r²SCAN+rVV10 shifted to the HSE06 gap gives C₅H₄NI (Fdd2, #43) a refractive index at long wavelengths of 1.88, an electronic permittivity of 3.55, a refractive index at 589 nm of 1.94, a birefringence at long wavelengths of 0.498, a birefringence at 589 nm of 0.562 and a Abbe number of 21.

r²SCAN predicts that Ti₂Y₂Ge₂C (I4/mmm, #139) has a mean Bader charge (Y) of 1.62 e, a mean Bader charge (Ti) of 1.42 e, a mean Bader charge (Ge) of -2.01 e and a mean Bader charge (C) of -2.07 e.

r²SCAN predicts that Li4IrTcO6 (C2) has an electron density of states mass of 8.0 m_e, an effective density of conduction states at 300 K of 5.7e+20 per cm³, a distance to the next conduction band of its spin of 1.68 eV, a distance to the conduction bottom of the other spin of 0.41 eV, a hole mass of 4.0 m_e and a hole density of states mass of 5.1 m_e.

HSE predicts that PmSeCl (P21/m) (remark: 4f levels left out) has a theoretical least direct gap of 3.15 eV.

r²SCAN+rVV10 predicts that C₇H₆ClN₅Zn (Cc, #9) has a distance to the next valence band of 0.33 eV.

r²SCAN predicts that Hf₃Lu₄O₁₂ (P1̄, #2) has an electrons per atom (filled shells, Lu 5d) of 1.2, a band centre from the valence band top (filled shells, Lu 5d) of -2.70 eV, an electrons per atom (filled shells, Lu 4f) of 14, a band centre from the valence band top (filled shells, Lu 4f) of -1.46 eV, an electrons per atom (filled shells, Hf 5d) of 1.7 and a band centre from the valence band top (filled shells, Hf 5d) of -3.11 eV.

r²SCAN+rVV10 predicts that C₁₀H₉BrCuNS (P1̄, #2) has a volume of 11.1 Å³ per atom. As measured, C10H9BrCuNS (P-1) has a volume of 11.97 Å³/atom (293 K, diffraction).

r²SCAN+rVV10 predicts that Sn₂CaBa₂Sb₄ (C2/m, #12) has a quadrupole coupling size (Ca) of 1.57 MHz, a highest NQR line (Ca) of 0.313 MHz, a field gradient Vzz (Sn) of 9.57 ×10²¹ V/m² and a field gradient's asymmetry (Sn) of 0.93.

r²SCAN gives GaZnPdNi (F4̄3m, #216) a colour CIELAB (L*) of 72, a colour CIELAB (a*) of 6, a colour CIELAB (b*) of -3 and a colour CIELAB (C*) of 7.

r²SCAN+rVV10 gives CeNdBr5 (P21/m) an electron density of states mass of 9.2 m_e, an effective density of conduction states at 300 K of 7e+20 per cm³, a distance to the next conduction band of its spin of 0.01 eV, a distance to the conduction bottom of the other spin of 0.13 eV, a hole mass of 6.6 m_e and a hole density of states mass of 6.0 m_e.

r²SCAN predicts that Bi₂ZrHf₃As₂ (P3m1, #156) has a theoretical band gap of 0.00 eV.

r²SCAN predicts that Al₃Ga₂Zn₂ (P1̄, #2) has a mean Bader charge (Zn) of -0.41 e, a mean Bader charge (Ga) of -0.64 e and a mean Bader charge (Al) of 0.70 e.

r²SCAN gives ThGe₂ (Cmcm, #63) a permittivity at 633 nm (ε1) of 2.5 and a permittivity at 633 nm (ε2) of 19.

r²SCAN+U predicts that Ce₂SiO₄Te (Pbcm, #57) has an elastic constant (C44) of 50.9 GPa, an elastic constant (C55) of 46.9 GPa and an elastic constant (C66) of 45.8 GPa.

r²SCAN+rVV10 gives C₁₄H₃₀N₈O₄Pt (P1̄, #2) a hole mass (at 10° from [011]) of 6.8 m_e.

r²SCAN gives PtSc₆P₂S₃ (C2/m, #12) a wavelength (dip in reflectance) of 540 nm and a reflectance (dip in reflectance) of 27 %.

r²SCAN+rVV10 gives C₁₅H₁₁Br₂N₃Zn (C2/c, #15) a hole mass (at 19° from c) of 7.4 m_e, a hole mass (along b) of 8.3 m_e and a hole mass (at 19° from the normal to the bc plane) of 44 m_e.

r²SCAN+U predicts that FeSrF₆ (P1̄, #2) has a mean Bader basin volume (Sr) of 16.5 Å³, a mean Bader basin volume (Fe) of 6.3 Å³ and a mean Bader basin volume (F) of 13.0 Å³.

r²SCAN gives Na3LiFeH6 (R-3m) an energy above hull of 19 meV/atom, a cohesive energy of 2.40 eV/atom and a density of 1.80 g/cm³.

r²SCAN predicts that Hf2Mo (I4/mmm) has an energy of formation of 0.00 eV per atom.

r²SCAN predicts that Au₆HfSc (Pmm2, #25) has a resistivity times mean free path along worst axis of 19.5 ×10⁻¹⁶ Ω m².

r²SCAN gives Au₆Pd₁₂Hf (R3̄, #148) a states at the Fermi level per eV per atom of its element (Hf 5d) of 0.17, a states at the Fermi level per eV per atom of its element (Pd 4d) of 0.43 and a states at the Fermi level per eV per atom of its element (Au 5d) of 0.11.

r²SCAN gives BiNbZr₂ (P4/mmm, #123) a states at the Fermi level per eV per atom of its element (Zr 4d) of 0.57, a states at the Fermi level per eV per atom of its element (Nb 4d) of 0.73, a states at the Fermi level per eV per atom of its element (Bi 6s) of 0.039 and a states at the Fermi level per eV per atom of its element (Bi 6p) of 0.18.

r²SCAN predicts that ScRh5Zn4 (P4/mmm) has a permittivity at 633 nm (ε1) of -1.8 and a permittivity at 633 nm (ε2) of 14.

r²SCAN+rVV10 predicts that C₆H₁₀NNaO₉S (P1̄, #2) has a field gradient Vzz (Na) of 0.53 ×10²¹ V/m², a field gradient's asymmetry (Na) of 0.81, a quadrupole coupling size (Na) of 1.33 MHz, a highest NQR line (Na) of 0.735 MHz, a field gradient Vzz (N) of -2.17 ×10²¹ V/m² and a field gradient's asymmetry (N) of 0.36.

r²SCAN gives Sr2Zn3In4Sn (P-4m2) a width of hyperbolic range of 0.00 eV and a mean interband ε2 from 800 to 2500 nm of 26.

r²SCAN+rVV10 gives CsGdZnTeSe2 (Cmcm) a band centre from the valence band top (filled shells, Se 4p) of -1.74 eV.

r²SCAN gives Ag6SbF12 (R-3) a log moment slope with log volume of -0.06 and a hydrostatic bulk modulus of 45.9 GPa.

r²SCAN gives Ge7Si9 (P1) an elastic constant (C24) of -0.1 GPa, an elastic constant (C25) of 0.0 GPa, an elastic constant (C26) of -0.1 GPa, an elastic constant (C34) of -13.3 GPa, an elastic constant (C35) of 0.0 GPa and an elastic constant (C36) of 0.0 GPa.

r²SCAN+rVV10 gives Pa₂LiNa₃Se₆ (C2/m, #12) a theoretical least direct gap of 0.87 eV and a theoretical band gap with spin-orbit coupling of 0.66 eV.

r²SCAN+rVV10 shifted to the HSE06 gap predicts that MoOF₄ (P2₁/c, #14) has a refractive index at 589 nm (along b) of 1.73, a refractive index at 589 nm (at 5° from a) of 1.74 and a refractive index at 589 nm (nearly perpendicular to the ab plane) of 1.79.

r²SCAN predicts that AlAuPt₂ (P4/mmm, #123) has a resistivity times mean free path along worst axis of 13.2 ×10⁻¹⁶ Ω m².